Compound, Space group, System, Theory, Remark, Volume [Å³/atom], experiment
Pb2TiTaO6, P4/mmm, +1% strain applied along the [100] axis, GGA-PBEsol, -, 12.8, -
cristobalite-type boron orthophosphate, I-4, (001) in-plane biaxial strain of -0.8%, MACE-MPA-0+D3(BJ) (machine-learned potential), -, 10.5, unstrained BPO4 (I-4): volume = 10.38 Å³/atom (diffraction)
GaScInN3, Imm2, -, GGA-PBEsol, -, 11.1, -
ordered InP0.375As0.625, Pm, -, r²SCAN, -, 27.4, -
Hf2GeSiO8, I-4, under 6 GPa, GGA-PBEsol, -, 9.7, -
FeNiB2, Pmn21, (001) in-plane biaxial strain of -1%, PET-OMAD-S (machine-learned potential), -, 7.6, -
MgTiO3, R3m, -, rigid-ion Morse (force field), -, 11.4, MgTiO3 (R-3): volume = 10.25 Å³/atom (diffraction)
Cs2In2Br3F3, R3m, (0001) in-plane biaxial strain of +1.2%, PET-OMat-S (machine-learned potential), -, 30.8, -
ordered CdSe0.5Te0.5, R-3m, -, GGA-PBEsol, -, 24.8, -
molybdenum, -, -, DFT-LDA, -, 15.0, volume = 15.57 Å³/atom (diffraction)
ordered Nb0.5Ta0.5N, P-6m2, (0001) in-plane biaxial strain of -1.5%, PET-OMAD-S (machine-learned potential), -, 10.2, -
orthorhombic ZnGeN2, Pna21, -1.2% biaxial strain in the (010) plane, GGA-PBE, -, 11.6, unstrained ZnGeN2 (Pna21): volume = 11.40 Å³/atom (diffraction)
MgScLuO4, Aem2, under 6 GPa, RPBE, -, 11.7, -
TiVNi2Al, P42/mnm, -, GGA-PBE, -, 13.4, -
rock salt nickelous oxide, -, -, RPBE, not the ground state; doubtful, 9.7, volume = 9.12 Å³/atom (diffraction)
KNa2CuO2, I4mm, -, PBEsol+D4, -, 16.5, -